DFT results

Q: What does r2SCAN give for AgAl [P2/m]?
A: The electronic density of states near the Fermi level (within about 0.2 eV) is 0.320 states/eV per atom, the intraband plasma frequency ωp (isotropic average) is 7.118 eV and the directionally averaged resistivity–mean free path product is 10.24 10⁻¹⁶ Ω m².

Task: estimate the vdW-DF result for MgAg2SnSe4 [I-42m] (remark: doubtful: it includes the strain energy of another functional's geometry).
Answer: formation energy per atom -0.5 eV/atom

Task: estimate the HSE06 result for Mg3Y6Al2In [Immm].
Answer: volume per atom 25 Å³/atom

Q: What does PBEsol+D3(BJ) give for BTeF [Amm2] (remark: doubtful: it relaxed to a cell whose proportions differ from the given one's by over 8%; without LO-TO splitting)?
A: The top zone-centre optical mode is 1281 cm-1.

Task: estimate the r2SCAN result for AgAl7 [P4/mmm].
Answer: volume per atom 16 Å³/atom

Q: What does r2SCAN give for ScAg2Ga [P4/mmm]?
A: The calculated density is 7.416 g cm⁻³, the average nearest-neighbor distance ⟨dNN⟩ is 2.902 Å, the a-axis lattice constant is 3.521 Å, the c-axis lattice parameter is 5.966 Å and the mean distance between the silver site and the 14 closest atoms is 3.091 Å.

Task: estimate the MACE-MPA-0 (machine-learned potential) result for Ti2PdAg [P4/mmm].
Answer: bulk elastic modulus 133 GPa

Task: estimate the WC result for HfPdIn [P63/mmc].
Answer: electronic density of states near the Fermi level (within about 0.2 eV) 0.547 states/eV per atom

Task: estimate the LDA result for Ga6P3AsSb2 [P3m1].
Answer: volume per atom 23 Å³/atom

Q: What does PBEsol give for AlB4P4Sb [I-4]?
A: The me* is 0.34 m_0.

Task: estimate the HSE06 result for Cd2HfSnO6 [R3] ((0001) plane strained biaxially by -1.5%).
Answer: calculated Eg 3.7 eV

Q: What does r2SCAN give for ordered Ba0.5Sr0.5 [Pm-3m]?
A: The calculated density is 3.067 g cm⁻³, the average nearest-neighbor distance ⟨dNN⟩ is 4.293 Å, the a-axis lattice constant is 4.957 Å and the mean distance between the strontium site and the 8 closest atoms is 4.293 Å.

Task: estimate the PBEsol result for SrMoF6 [I4/m] (-1% strain applied along the [110] axis).
Answer: volume per atom 20 Å³/atom

Q: What does HSE06 give for InSbO4 [I-4]?
A: The calculated Eg is 4.1 eV.

Q: What does MACE-MPA-0 (machine-learned potential) give for Si3GeSn2 [P3m1]?
A: The formation energy per atom is 0.1 eV/atom.

Q: What does rVV10 give for HfZrSnS6 [Cm]?
A: The formation energy per atom is -1.3 eV/atom.

Task: estimate the HSE12s result for YMn2GeSi [I4mm] (remark: doubtful; without LO-TO splitting).
Answer: top zone-centre optical mode 373 cm-1

Task: estimate the r2SCAN result for LaScO3 [Imma].
Answer: lowest optical-branch frequency at the BZ center (negative for an imaginary mode) 79.02 cm-1

Task: estimate the rev-vdW-DF2 result for MoAs2 [Fd-3m].
Answer: electronic density of states near the Fermi level (within about 0.2 eV) 0.835 states/eV per atom

Task: estimate the r2SCAN result for Ti10AlGa [C2/m].
Answer: calculated density 4.767 g cm⁻³, average nearest-neighbor distance ⟨dNN⟩ 2.852 Å, a-axis lattice constant 8.106 Å, unit cell dimension b 8.067 Å, c-axis lattice parameter 6.457 Å and conventional unit-cell parameter β 108.3 deg

Measurements on unstrained SnO2 (P42/mnm) find a band gap of 3.6 eV (300 K, optical).
Q: What does r2SCAN+rVV10 give for cubic SnO2 [Pa-3] (+0.75% [110]/[001] shear strain)?
A: The calculated lowest direct band-gap energy E_dir is 1.772 eV.

In experiments on unstrained MgTe (zincblende, F-43m), the band gap is 3.4 eV (direct, low temperature).
Q: What does vdW-DF give for MgTe [F-43m] ([110] axis strained by +2.4%, remaining dimensions unchanged)?
A: The calculated lowest direct band-gap energy E_dir is 2.333 eV.

Task: estimate the r2SCAN result for VW2MoSi8 [Cmmm].
Answer: formation energy per atom -0.4 eV/atom

Task: estimate the r2SCAN result for Ca2SnSiAs4 [I-4].
Answer: harmonic mean of the directional hole effective masses 0.361 m_0